{"compound": "Sn2ZrSiGe4", "space_group": "Pm", "method": "LDA", "enthalpy of formation [eV/atom]": 0.2}
{"compound": "Nb2Li16N8O", "space_group": "R-3", "method": "TPSS", "remark": "doubtful: it includes the strain energy of another functional's geometry", "enthalpy of formation [eV/atom]": -0.9}
{"compound": "In2SeS", "space_group": "P-6m2", "method": "PBE+D4", "enthalpy of formation [eV/atom]": -0.5}
{"compound": "Pb2Nb2O7 (lead niobium oxide)", "space_group": "Fd-3m", "method": "r2SCAN", "remark": "doubtful: it includes the strain energy of another functional's geometry", "enthalpy of formation [eV/atom]": -2.3}
{"compound": "HfTiSi4 (hafnium titanium silicide)", "space_group": "P2/c", "method": "r2SCAN", "remark": "doubtful: it includes the strain energy of another functional's geometry", "enthalpy of formation [eV/atom]": -0.5}
{"compound": "SnGeTe2", "space_group": "Cm", "method": "PBE", "enthalpy of formation [eV/atom]": -0.2}
{"compound": "Sn4C3Ge", "space_group": "P3m1", "method": "LDA", "enthalpy of formation [eV/atom]": 0.8}
{"compound": "HfMoTi2O8", "space_group": "Cmm2", "method": "PBE", "remark": "doubtful: it includes the strain energy of another functional's geometry", "enthalpy of formation [eV/atom]": -2.8}
{"compound": "Pd3Nb2Se8", "space_group": "Pbam", "method": "BLYP", "remark": "doubtful: it includes the strain energy of another functional's geometry", "enthalpy of formation [eV/atom]": -0.6}
{"compound": "TaNbWC3 (tantalum niobium tungsten carbide)", "space_group": "I4mm", "method": "r2SCAN", "remark": "doubtful: it includes the strain energy of another functional's geometry", "enthalpy of formation [eV/atom]": -0.4}
{"compound": "LiVF3 (lithium vanadium fluoride)", "space_group": "R-3", "method": "MS2", "remark": "doubtful: it includes the strain energy of another functional's geometry", "enthalpy of formation [eV/atom]": -2.7}
{"compound": "MnAl3O6 (manganese aluminum oxide)", "space_group": "R3", "method": "r2SCAN", "remark": "doubtful: it includes the strain energy of another functional's geometry", "enthalpy of formation [eV/atom]": -3.0}
{"compound": "TaWMo2Se8 (tantalum tungsten molybdenum selenide)", "space_group": "Pmm2", "method": "LDA", "remark": "doubtful: it includes the strain energy of another functional's geometry", "enthalpy of formation [eV/atom]": -0.7}
{"compound": "Ti2NCl", "space_group": "P-6m2", "method": "r2SCAN", "remark": "doubtful: it includes the strain energy of another functional's geometry", "enthalpy of formation [eV/atom]": -1.2}
{"compound": "ZnCdSeTe", "space_group": "P3m1", "method": "PET-MAD-S 1.6 (machine-learned potential)", "enthalpy of formation [eV/atom]": -0.7}
{"compound": "KScTi2O6 (potassium scandium titanium oxide)", "space_group": "P4/mmm", "method": "PBEsol", "enthalpy of formation [eV/atom]": -2.9}
{"compound": "cubic perovskite ZrBaO3", "system": "starting from the P4mm structure", "method": "r2SCAN", "remark": "doubtful: it includes the strain energy of another functional's geometry", "enthalpy of formation [eV/atom]": -3.6, "experiment": "formation enthalpy = -1779 kJ/mol (cubic perovskite, powder, 298.15 K, bomb calorimetry)"}
{"compound": "Co2CaC2O7", "space_group": "R32", "method": "PBE+U", "enthalpy of formation [eV/atom]": -1.9}
{"compound": "GeSiCSn", "space_group": "P-4m2", "method": "PBE", "enthalpy of formation [eV/atom]": 0.5}
{"compound": "CuLi2ClBr2", "space_group": "P3m1", "method": "LDA", "remark": "doubtful: it includes the strain energy of another functional's geometry", "enthalpy of formation [eV/atom]": -1.3}
{"compound": "Cu2ZrSiO6", "space_group": "R3", "method": "PBEsol", "enthalpy of formation [eV/atom]": -1.9}
{"compound": "HfZr3S8 (hafnium zirconium sulfide)", "space_group": "Pmmm", "method": "MACE-MPA-0 (machine-learned potential)", "enthalpy of formation [eV/atom]": -1.3}
{"compound": "LaNiCdSi (lanthanum nickel cadmium silicide)", "space_group": "Cmmm", "method": "r2SCAN", "enthalpy of formation [eV/atom]": -0.5}
{"compound": "hexagonal Mg2Ni", "space_group": "P6222", "method": "SCAN", "remark": "doubtful: it includes the strain energy of another functional's geometry", "enthalpy of formation [eV/atom]": -0.2, "experiment": "formation enthalpy = -51.9 kJ/mol"}
{"compound": "RuPI", "space_group": "P-6m2", "method": "PBE", "remark": "doubtful: it includes the strain energy of another functional's geometry", "enthalpy of formation [eV/atom]": 0.3}
{"compound": "cubic perovskite BaCrO3", "space_group": "Pm-3m", "method": "PBEsol", "remark": "not the ground state", "enthalpy of formation [eV/atom]": -2.4}
{"compound": "Ag4Se3 (silver selenide)", "space_group": "R-3m", "method": "PET-OMat-S (machine-learned potential)", "enthalpy of formation [eV/atom]": 0.0}
{"compound": "IrCuHg2", "space_group": "P4/mmm", "method": "PBE", "enthalpy of formation [eV/atom]": 0.4}
{"compound": "NiCoGeSi", "space_group": "Pm", "method": "PET-OMat-S (machine-learned potential)", "enthalpy of formation [eV/atom]": -0.4}
{"compound": "Mn-Co-Pd-Ni compound Mn2Co2PdNi3", "space_group": "Pmm2", "method": "PET-OMat-S (machine-learned potential)", "enthalpy of formation [eV/atom]": -0.1}
{"compound": "CaSrZr2O6", "space_group": "P4/mmm", "method": "MACE-MPA-0+D3(BJ) (machine-learned potential)", "enthalpy of formation [eV/atom]": -3.4}
{"compound": "Al4NPSb2", "space_group": "R3m", "method": "PBEsol", "enthalpy of formation [eV/atom]": -0.1}